First-principles data

| Crystal | Space group | Theory | Volume [Å³/atom] | observed |
|---|---|---|---|---|
| CsKPdBr4 | #119 | DFT-PBEsol | 37.7 | - |
| CuAu-ordered CuInSe2 | - | DFT-PBEsol | 24.1 | CuInSe2 (I-42d): volume 24.24 Å³/atom (diffraction) |